Simulation summary

At the PET-OMAD-S (machine-learned potential) level, Ga2AlSbAs2 (I-4m2) (remark: without LO-TO splitting) shows a maximum zone-center phonon frequency (no LO-TO splitting) of 350 cm⁻¹.
At the GFN1-xTB (tight binding) level, 3C-SiC (F-43m) (+3% uniaxial strain along [110]) shows a calculated bandgap of 1.77 eV. Measurements on unstrained SiC (β, sphalerite, F-43m) find a band gap of 2.3 eV (298 K).
At the PBE level, Mg₄S₂SeTe (P3m1, trigonal) (-3% (0001) biaxial strain) (remark: doubtful) shows a static εr of 7.3.
At the CHGNet 0.3.0 (machine-learned potential) level, rock-salt InN (in the ZrN lattice) shows a modulus of rigidity (Hill average) of 41.44 GPa, a Hill-averaged Young's modulus of 117.0 GPa, an elastic constant C11 of 281.9 GPa, an elastic constant C12 of 188.8 GPa, an elastic constant C44 of 38.36 GPa and a polycrystalline Poisson's ratio ν (Hill average) of 0.411.
According to HSE06@PBE, Al₃GaN₄ (P4̄m2, tetragonal) (-2.4% (110) biaxial strain) has a calculated bandgap of 4.40 eV. Experiment gives Al0.75Ga0.25N (alloy, wurtzite, P63mc) a band gap of 5.25 eV (film, 300 K, deep-UV photoluminescence).
According to PBE+D3(BJ), β-BiI (initial structure: C2/m, variant 1) has a ΔEf of -0.50 eV per atom. In experiments on BiI (C2/m), the formation enthalpy is -0.289 eV/atom (298 K).
According to SCAN, rock-salt TiC (Fm3̄m, cubic) has a volume per atom of 10.1 A^3/atom. When it is measured, the volume is 10.13 Å³/atom (diffraction).
At the rVV10 level, 1T-VS₂ shows a density of states N(E) averaged over approximately EF ± 0.2 eV of 0.570 states/eV per atom, a ⟨vF⟩ of 3.073 10⁵ m/s, a spin polarization near EF of 2.27 % and a highest spin magnetic moment among all atomic sites of 0.533 Bohr magnetons.
According to non-SCC DFTB (tight binding), α-quartz SiO₂ (P3₂21, trigonal) has a Debye characteristic temperature from elastic data of 504.2 K. Measurements on SiO2 (P3221) find a Debye temperature of 570 K (α-quartz, 298 K, from elastic constants).
According to LDA, Pt₅Mo (Cm, monoclinic) (+2% (001) biaxial strain) has a volume per atom of 14.9 A^3/atom.
At the PET-MAD-S 1.6 (machine-learned potential) level, PtNa₂Si₂ (P3̄m1, trigonal) shows a volume per atom of 28.8 A^3/atom.
According to r²SCAN, RuSrO₃ (I4/mcm, tetragonal) (+2.4% strain applied along the [100] axis) has a c-axis lattice parameter of 7.943 Å, a D_calc of 6.388 g/cm3, a mean nearest-neighbour (NN) spacing of 2.107 Å, a minimum first-shell distance around Ru of 1.986 Å, a distance from ruthenium to the furthest atom in its first coordination sphere of 1.997 Å and an average strain perpendicular to the loading direction of -0.706 %. When unstrained RuSrO3 (orthorhombic, Pnma) is measured, the density is 6.484 g/cm³.
At the r2SCAN0 level, CTiO4 (F-43m) shows a calculated bandgap of 6.26 eV.
According to PET-OMat-S (machine-learned potential), LuLaS₃ (P3m1, trigonal) has a volume per atom of 24.6 A^3/atom.
At the PET-MAD-S 1.6 (machine-learned potential) level, Pb2SnSe2Te (I4mm) (-0.75% uniaxial strain along [100]) shows a volume per atom of 31.4 A^3/atom.
At the PBE level, ZrRbCsCl₆ (F4̄3m, cubic) (-0.8% strain applied along the [110] axis) (remark: doubtful) shows an electron effective mass m* of 2.42 m_e.
At the PBEsol level, Ti₃HfSi₄ (Pmmm, orthorhombic) (+1.5% (010) biaxial strain) shows a calculated bandgap of 0.00 eV.
At the PBEsol level, an isolated sheet of AlPd₅I₂ (uniaxial strain of -1.5% in the sheet plane, transverse to the shortest primitive vector) shows a mean nearest-neighbour (NN) spacing of 2.665 Å, a vertical height h between the lowest and highest atoms of 7.214 Å, a minimum first-shell distance around Pd of 2.651 Å, a distance from palladium to the furthest atom in its first coordination sphere of 2.827 Å and an in-plane strain perpendicular to the loading direction of 0.382 %.
According to PBEsol, HfWTi2O8 (C222) (+2% biaxial strain in the (001) plane) has a volume per atom of 12.5 A^3/atom.
According to SevenNet-l3i5 (machine-learned potential), Co₃RhRu₄ (Pmm2, orthorhombic) has a volume per atom of 12.9 A^3/atom.
At the PBEsol level, Li2CaSiO4 (I-42m) (at 7.5 GPa) shows a relative volume change of -6.574 %.
At the MACE-MPA-0 (machine-learned potential) level, Ni₃Co₃FeMn (P4̄m2, tetragonal) shows a volume per atom of 11.4 A^3/atom.
According to LDA, Co₂ZnGe (Fm3̄m, cubic) has a minimum optical phonon frequency ω_min at the Γ point (imaginary modes negative) of 199.4 cm⁻¹.
At the PBEsol level, AlRuLa₂O₆ (I4/m, tetragonal) shows a density of states N(E) averaged over approximately EF ± 0.2 eV of 0.434 states/eV per atom, a spin polarization near EF of -82.73 % and a highest spin magnetic moment among all atomic sites of 0.703 Bohr magnetons.